Simulation summary

## Sb2SeTe2, 2D sheet, +3% uniaxial strain along the shortest lattice vector
PBE results
conduction-band effective mass: 0.10 m0

## Mg5Cd3S8 (space group Cmm2)
TPSS results
remark: doubtful: it includes the strain energy of another functional's geometry
formation energy: -1.16 eV per atom

## rock-salt titanium monocarbide (space group Fm-3m)
GFN1-xTB (tight binding) results
vL (polycrystal): 9.523 km s⁻¹
speed of sound (shear waves, polycrystal): 5.262 km s⁻¹
Debye temperature ΘD from the average sound velocity: 815.7 K
experiment: longitudinal speed of sound 10.03 km/s (298 K), transverse speed of sound 6.1 km/s (ceramic, 96% dense, pulse-echo ultrasonic), Debye temperature 940 K (from elastic constants)

## TaNbCN (space group P3m1), at 7.5 gigapascals
PBEsol results
lattice parameter a: 2.986 Å
cell parameter along the c axis: 5.405 Å
density ρ: 11.93 g/cm^3
mean nearest-neighbor separation: 2.182 Å
distance from carbon to the closest atom in its first coordination shell: 2.175 Å
distance from carbon to the furthest atom in its first coordination sphere: 2.175 Å

## Ti3Nb3Al2C4 (space group P-3m1)
PBE results
DOS within ~0.4 eV of EF: 0.318 states/eV per atom

## Ta2O5 (tantalum(V) oxide) (space group Pmmn), (100) in-plane biaxial strain of +1.5%
PBE results
computed smallest valence-to-conduction band gap at the same k-point: 3.105 eV
experiment: unstrained Ta2O5 (Amm2): band gap 4.0 eV (powder, diffuse reflectance)

## KNaAl2Te4 (space group I422)
r²SCAN results
volume per atom: 31.2 Å^3/atom

## BaCaTi2O6 (space group Imm2), (100) in-plane biaxial strain of -1%
CHGNet 0.3.0 (machine-learned potential) results
E(ε) − E(0): 1.997 meV/atom
⟨σ∥⟩ (tension positive): -2.475 GPa

## CuZn3O4 (space group Cm)
LDA results
net spin moment: 0.12 μB/atom

## MoCrB4 (space group P6/mmm), uniaxial strain ε = +2.25% along [1-100]
WC results
DOS within ~0.4 eV of EF: 0.472 states/eV per atom
largest local magnetic moment (spin contribution): 1.879 Bohr magnetons

## ZrSiN2O (space group Cc)
mBJ results
conduction-band effective mass: 2.53 m0

## Al2PSb (space group R3m), lattice parameters set to Al2AsSb values
PET-OMat-S (machine-learned potential) results
remark: without LO-TO splitting
maximum zone-center phonon frequency (no LO-TO splitting): 379 cm^-1